Calculated properties

When a (11-20) slab of hexagonal molybdenum phosphide (8.1 Å thick) is calculated with PET-MAD-S 1.6 (machine-learned potential), the E_surf is 2.57 J/m^2.
When antimony(III) selenide (Sb2Se3) (Pnma) is calculated with PBE+D3(BJ), the hole conductivity effective mass (directional harmonic mean) is 0.408 m0.
We ran revPBE on a (11-20) slab of sodium bismuth sulfide (NaBiS2) (R-3m) (4.1 Å thick) (remark: doubtful: it includes the strain energy of another functional's geometry) and found that its E_surf is 0.18 J/m^2.
We ran r2SCAN+D3(BJ)-ATM+SOC on a substitutional P impurity at the S site (next to 3 Sb) in SbNbS4 (P-6m2) (site fraction 1/16) and found that its density of electronic states g(E) within roughly 0.4 eV on either side of the Fermi level is 0.492 states/eV per atom.
When a 2D slab of antimony(III) sulfide (Sb2S3) (Pnma) (3-layer) is calculated with HSE06@PBE (remark: doubtful: the step to a band edge, which was taken from another method's bands, may not hold here), the E_vac − E_CBM is 3.97 eV.
When a slab cut parallel to the (0001) plane of niobium disilicide (NbSi2) (about 9 Å thick, with molybdenum in place of the outermost niobium) is calculated with optB88-vdW, the density of electronic states g(E) within roughly 0.2 eV on either side of the Fermi level is 0.652 states/eV per atom.
We ran GGA-PBEsol on Ga2AlNP2 (Imm2) (remark: without LO-TO splitting) and found that its maximum zone-center phonon frequency (no LO-TO splitting) is 528 1/cm.
When a neutral vacancy on the Se sublattice (next to 3 Ti) in TiSnS2Se2 (P3m1) (24-atom simulation cell) is calculated with LDA, the net spin magnetisation per cell is 1.988 Bohr magnetons and the largest local magnetic moment (spin contribution) is 0.667 Bohr magnetons.
As measured, Zn3MoN4 (Pmn21) has a volume of 12.33 Å³/atom (295 K, diffraction). When Zn3MoN4 (Pmn21) is calculated with r²SCAN, the cell volume per atom is 12.1 Å^3/atom.
We ran GGA-PBE on the (010) surface of TiNbSi4 (Amm2) (5.3 Å film) and found that its density of electronic states g(E) within roughly 0.2 eV on either side of the Fermi level is 0.659 states/eV per atom.
We ran HSE on Ge substituting for As (next to 1 Ga and 3 In) in In2Ga2PAs3 (R3m) (8.33% Ge) (remark: doubtful) and found that its net spin magnetisation per cell is 0.000 Bohr magnetons and its largest local magnetic moment (spin contribution) is 0.000 Bohr magnetons.
In experiments on SnSe (Fm-3m), the volume is 27.27 Å³/atom (diffraction). We ran optB86b-vdW on α-tin(II) selenide and found that its cell volume per atom is 27.0 Å^3/atom.